Computed values

crystal & space group & case & functional & theoretical smallest direct gap [eV] & experiment \\
\hline
tetragonal AlAu2BSe4 & I-4, no. 82 & - & hybrid DFT (HSE06) & 1.301 & - \\
Y4S2TeSeH4 & C2/m & on the lattice of La4S2TeSeH4 & optB88-vdW & 1.787 & - \\
Sr4SnTe5 & I4/mmm & +1.5% uniaxial strain along [001], other dimensions held & SG4 & 0.783 & - \\
tetragonal Be4CsP2As & P4/mmm, no. 123 & - & B3LYP & 2.286 & - \\
orthorhombic BaSeI & Immm, no. 71 & - & hybrid DFT (HSE06) & 3.161 & - \\
orthorhombic AlInO3 & Cmc21, no. 36 & - & DD-r2SCANH+SOC & 5.690 & - \\
scheelite-type ZrGeO4 & - & ε_biax = -0.8% in the (100) plane & DFT (PBEsol) & 4.022 & - \\
β-GaSe & P63/mmc, no. 194 & ε_biax = +1% in the (10-10) plane & HSE06+D3 & 1.929 & unstrained GaSe (P63/mmc): smallest direct gap 1.97 eV (powder, diffuse reflectance) \\
rhombohedral AuLuSSe & R-3m, no. 166 & using the LuAgSSe cell parameters & DFT (PBEsol) & 0.893 & - \\
tetragonal TiZr2HfO8 & P-42m, no. 111 & ε_biax = -0.5% in the (100) plane & GW (G0W0@r2SCAN) & 5.394 & - \\
monoclinic ZnCd2Se3 & Cc, no. 9 & - & DD-PBE0 & 1.635 & ZnCd2Se3 (alloy, P63mc): band gap 1.99 eV (295 K, photoluminescence) \\
wurtzite BN & - & - & hybrid DFT (HSE06) & 9.948 & BN (hexagonal (layered), P63/mmc): smallest direct gap 6.42 eV (film, 300 K, photocurrent excitation spectroscopy) \\
monoclinic SnSi3 & C2/m, no. 12 & - & HISS & 1.097 & - \\
10H-SiC & P3m1, no. 156 & at 12 GPa & DFT (PBEsol) & 3.017 & SiC (cubic, F-43m) at ambient pressure: smallest direct gap 6.0 eV (300 K) \\
rock-salt YN & Fm-3m, no. 225 & strained +1.2% in shear between [001] and [110] & rVV10 & 0.618 & unstrained YN (Fm-3m): smallest direct gap 1.45 eV (powder, optical absorption edge) \\
orthorhombic ZrHfO4 & Cmmm, no. 65 & - & hybrid DFT (HSE06) & 5.192 & - \\